Calculated properties

When monoclinic PtNiGeSi in Pm (under uniaxial strain of -0.75% in the [010] direction) is calculated with PBE, the lattice parameter along the a axis is 4.996 Å, the b is 3.376 Å, the cell parameter along the c axis is 6.749 Å, the D$_{calc}$ is 10.34 g/cm³, the mean nearest-neighbour distance is 2.422 Å and the shortest Pt nearest-neighbour distance is 2.460 Å. We ran PBE on rhombohedral ZrMoC$_2$ in R-3m (using the ZrNbC$_2$ cell parameters) and found that its theoretical energy band gap is 0.00 eV. We ran PBE on cubic Cs$_2$KInI$_6$ in Fm-3m (remark: doubtful) and found that its hole effective mass (harmonic mean over directions) is 1.224 m0. We ran PBE on rhombohedral LaNdBi$_2$ in R-3m (biaxially strained by +3% in the (0001) plane, cell otherwise fixed) and found that its average Fermi velocity is 1.299 10⁵ m/s, its maximum site-projected spin moment is 3.093 μ_B, its ΔE vs. the undeformed cell is -3.575 meV/atom and its mean in-plane stress σ$_∥$ (positive = tensile) is 2.542 GPa. When WMoSSe3 in Cm (-2.4% biaxial strain in the (100) plane) is calculated with PBE+D3(BJ), the ΔE vs. the undeformed cell is 17.56 meV/atom and the mean in-plane stress σ$_∥$ (positive = tensile) is -6.346 GPa. When rhombohedral ordered CdS$_{0.4}$Se$_{0.4}$Te$_{0.2}$ in R3m is calculated with PET-OMat-S+D3(BJ) (machine-learned potential), the lowest optical phonon frequency at Γ (imaginary shown as negative) is 19.78 cm-1. We ran PET-MAD-S 1.6 (machine-learned potential) on orthorhombic ordered Cd$_{0.5}$Zn$_{0.5}$S$_{0.5}$Se$_{0.5}$ in Pmm2 (under 1.5 GPa pressure) and found that its volume per atom is 23.4 Å³/atom. We ran PBEsol on trigonal KAgBr$_2$ in P-3m1 (+0.75% (0001) biaxial strain) and found that its low-frequency dielectric constant is 8.4. We ran PET-OMAD-S (machine-learned potential) on trigonal Y$_3$C$_2$I in P-3m1 and found that its volume per atom is 20.1 Å³/atom. When delta′-dititanium nitride in I4$_1$/amd (-2.4% (001) biaxial strain) is calculated with PBEsol, the density of states within about 0.2 eV of the Fermi energy is 0.376 states/eV per atom, the ΔE vs. the undeformed cell is 23.82 meV/atom and the mean in-plane stress σ$_∥$ (positive = tensile) is -13.56 GPa. When tetragonal GeGa$_2$Te$_4$ in I-4m2 is calculated with PBEsol, the density of states within about 0.2 eV of the Fermi energy is 0.588 states/eV per atom. We ran PBE+D3(BJ) on monoclinic Hf$_2$VS$_6$ in C2/m (biaxially strained by +3.6% in the (010) plane, cell otherwise fixed) and found that its magnetic moment is 0.11 μB/atom. We ran PBE on monoclinic Pd$_3$Co$_5$Si$_8$ in Cm (under uniaxial strain of +2% in the [100] direction) and found that its longest Si–neighbour distance in the first coordination sphere is 2.695 Å and its mean transverse strain ε$_{trans}$ is -0.698 %. We ran PBEsol on monoclinic ordered PtGe$_{0.25}$Si$_{0.75}$ in Pm (under uniaxial strain of -2.4% in the [100] direction) and found that its theoretical energy band gap is 0.00 eV. We ran PBE on tetragonal Li$_2$TaAsO$_6$ in P4/m and found that its elastic constant C$_{44}$ is 90.36 GPa. We ran PBEsol on monoclinic Sr$_3$Si$_2$Sb$_4$ in C2/c and found that its formation energy per atom is -0.61 eV/atom. We ran PBE on trigonal TaSi$_2$CGe$_2$ in P3m1 and found that its formation energy per atom is 0.23 eV/atom. When orthorhombic ordered Zr$_{0.5}$Ti$_{0.5}$O$_2$ in Cmmm (-2.4% (100) biaxial strain) is calculated with PBE, the lattice parameter along the a axis is 6.783 Å, the b is 6.617 Å, the cell parameter along the c axis is 3.058 Å, the D$_{calc}$ is 4.915 g/cm³, the mean nearest-neighbour distance is 1.990 Å and the shortest O nearest-neighbour distance is 1.965 Å. In the lab, unstrained Zr0.5Ti0.5O2 (orthorhombic, Pbcn) shows a density of 5.15 g/cm³ (theoretical density from unit cell). We ran PBEsol on cubic PdRu$_3$ in Pm-3m and found that its volume per atom is 13.6 Å³/atom. When cubic CoGe (cobalt monogermanide) in Pm-3m is calculated with WC, the volume per atom is 12.1 Å³/atom. When tetragonal barium titanate in P4mm (under uniaxial strain of -0.5% in the [100] direction) is calculated with GW (G0W0@PBE), the theoretical energy band gap is 3.32 eV. In the lab, unstrained BaTiO3 (tetragonal, P4mm) shows a band gap of 3.2 eV. When rhombohedral Sn$_3$ZnO$_4$ in R3m (under 1 GPa pressure) is calculated with LDA, the volume per atom is 15.8 Å³/atom. We ran PET-OMAD-S (machine-learned potential) on Ta4WZrC6 in P3m1 and found that its volume per atom is 11.1 Å³/atom. We ran PBE on cubic VCo$_2$Ge in Fm-3m (using the VCo$_2$Si cell parameters) and found that its density of states within about 0.2 eV of the Fermi energy is 0.901 states/eV per atom, its average Fermi velocity is 1.865 10⁵ m/s, its near-E$_F$ spin polarization is 57.42 % and its maximum site-projected spin moment is 1.037 μ_B. We ran PBE on MnP-type PdGe in Pnma (+1% uniaxial strain along [100], other dimensions held) and found that its density of states within about 0.2 eV of the Fermi energy is 0.278 states/eV per atom, its ΔE vs. the undeformed cell is 0.597 meV/atom and its applied uniaxial stress (σ > 0 for tension) is 1.564 GPa. We ran PBEsol on rhombohedral La$_2$PbTiO$_6$ in R-3 and found that its hole effective mass (harmonic mean over directions) is 0.813 m0, its isotropic shear modulus μ (Hill approximation) is 41.93 GPa, its VRH-averaged elastic modulus E is 110.8 GPa, its elastic constant C$_{11}$ is 218.0 GPa and its elastic constant C$_{12}$ is 109.4 GPa. We ran SevenNet-l3i5 (machine-learned potential) on orthorhombic ZnNiB in Pmn2$_1$ (remark: without LO-TO splitting) and found that its top zone-centre optical mode is 562 cm-1. We ran RPBE on cubic KHgCl$_3$ in Pm-3m (under 0.5 GPa pressure) and found that its density of states within about 0.2 eV of the Fermi energy is 0.025 states/eV per atom. We ran r2SCAN+D3(BJ) on Cd2Zn2S3Se in R3m (+1.5% uniaxial strain along [0001]) and found that its average electron effective mass is 0.15 m0. We ran MS2 on Co in Fm-3m (spins ferromagnetic) and found that its density of states within about 0.4 eV of the Fermi energy is 0.656 states/eV per atom, its near-E$_F$ spin polarization is -49.02 % and its maximum site-projected spin moment is 1.762 μ_B. In the lab, Co (cubic close-packed (fcc), nanocrystalline, Fm-3m) shows an ordered moment of 1.8 μB (film, 21.6 nm, for Co, 300 K, SQUID magnetometry). When tetragonal ordered SrHf$_{0.5}$Ti$_{0.5}$O$_3$ in P4/mcc is calculated with PBEsol+U (remark: doubtful), the hole effective mass (harmonic mean over directions) is 2.101 m0. We ran rev-vdW-DF2 on tetragonal ordered Si$_{2.5}$Ge$_{0.5}$C$_2$ in I-4 and found that its hole effective mass (harmonic mean over directions) is 0.646 m0.